Computed values

the palladium fluoride PdF3 (space group R-3c) was studied in PBEsol, where its density of states within about 0.4 eV of the Fermi level equals 0.552 states/eV per atom. The (101) surface of ThFe2Ge2 (space group I4/mmm) (3.8 Å film) was studied in rVV10 (remark: doubtful: it includes the strain energy of another functional's geometry), where its surface energy equals 1.57 J/m². Within BEEF-vdW, the (110) facet of Mo-Rh-Pt compound MoRhPt (space group I4mm) (9.7-Å-thick slab) is found to have a work function of 5.02 eV. Within SevenNet-l3i5 (machine-learned potential), the (101) surface of Co4PdAl5 (space group P4/mmm) (5.5 Å film) is found to have a surface energy of 2.09 J/m². Sn substituting for Ga in Ti2GaC MAX phase (space group P63/mmc) (1 in 8) was studied in r2SCAN, where its density of states within about 0.4 eV of the Fermi level equals 0.337 states/eV per atom. Within HSE06, the scandium indium sulfide Sc8InS4 (space group I4/m) is found to have a density of states within about 0.4 eV of the Fermi level of 0.433 states/eV per atom. Within WC, the (001) facet of IrSiTe (space group P21/c) (5.8-Å-thick slab) (remark: doubtful: it includes the strain energy of another functional's geometry) is found to have a surface energy of 1.19 J/m². Within HSE06, the point defect In_Ge in Mg2Ge2PAs3 (space group C2) (1 of 8 replaced) (remark: doubtful: it includes the strain energy of another functional's geometry) is found to have a substitution energy of 0.74 eV. the Ta-Nb-Co compound Ta5Nb3Co8 (space group Cm) was studied in r2SCAN+rVV10 (remark: doubtful: it includes the strain energy of another functional's geometry), where its energy of formation equals -0.12 eV per atom. The point defect Au_Hg in AgHg2BS4 (space group Pmn21) (1 of 8 replaced) was studied in r2SCAN+D4, where its substitution energy equals 0.95 eV. BaSr3Au2O (space group Immm) was studied in PBEsol, where its computed band gap equals 0.00 eV. Within r2SCAN+rVV10, a neutral Te-on-Sn antisite in SnSbTe3 (space group P-1) (30-atom cell) is found to have a mean outward shift of the defect site's first shell of neighbours of -0.001 Å and a largest shift of a host atom of 0.040 Å. The point defect Fe_Nb in vanadium niobium tantalum oxide VNb2TaO8 (space group P2/m) (1 of 4 replaced) was studied in TM, where its density of states within about 0.4 eV of the Fermi level equals 0.271 states/eV per atom, its spin polarisation near the Fermi level equals 34.72 %, its net spin moment of the cell equals 8.999 μB and its largest spin moment on one atom equals 3.556 μB. Within PBEsol, the cadmium mercury sulfide Cd3HgS4 (space group Amm2) is found to have an elastic Debye temperature of 146.6 K. The point defect S_Cl in rubidium silver cobalt chloride Rb2AgCoCl6 (space group Fm-3m) (1 of 24 replaced) was studied in DD-r2SCANH, where its net spin moment of the cell equals 7 μB and its largest spin moment on one atom equals 2.422 μB. Within r2SCAN, the (001) facet of Ta-Nb compound Ta2Nb9 (space group C2/m) (6.2-Å-thick slab) is found to have a work function of 3.72 eV. Within PET-OMat-S (machine-learned potential), a neutral Ga-on-Y antisite (next to 4 Cu, 1 Ga and 3 Zn) in Y4Cu2ZnGa (space group R-3m) (32-atom cell, from the pure elements) is found to have a defect formation energy of 0.54 eV. the Fe-Co-Al compound FeCo4Al5 (space group P4/mmm) was studied in PBEsol, where its density of states within about 0.2 eV of the Fermi level equals 0.479 states/eV per atom, its spin polarisation near the Fermi level equals -30.05 %, its shear modulus (Hill average) equals 126.3 GPa, its Young's modulus (Hill average) equals 311.3 GPa, its elastic constant C11 equals 315.9 GPa and its elastic constant C12 equals 141.1 GPa. the Pd-In compound Pd2In3 (space group P-3m1) was studied in PBEsol, where its density of states within about 0.4 eV of the Fermi level equals 0.282 states/eV per atom. Within PBEsol, MgCdTeSe (space group Cc) is found to have a longitudinal speed of sound in a polycrystal of 3.622 km/s, a transverse speed of sound in a polycrystal of 1.710 km/s and an elastic Debye temperature of 183.9 K. Measurements on bulk UAsS (P4/nmm) find a band gap of 0 eV (a metal, no gap). The (100) facet of UAsS (space group P4/nmm) (7.6-Å-thick slab) was studied in HISS, where its computed band gap equals 0.00 eV. The neutral point defect V_Pt in Pt2SSe (space group P-4m2) (32 atoms/cell) was studied in CAM-B3LYP, where its computed gap between filled and empty levels equals 2.347 eV. Within r2SCAN, the (100) facet of U-Cu-Bi compound UCuBi2 (space group P4/nmm) (6.8-Å-thick slab) (remark: not the ground state) is found to have a work function of 3.95 eV. Within EV93, Zn substituting for Cu in infinite-layer SrCuO2 (space group P4/mmm) (1 in 8) is found to have a density of states within about 0.4 eV of the Fermi level of 0.157 states/eV per atom.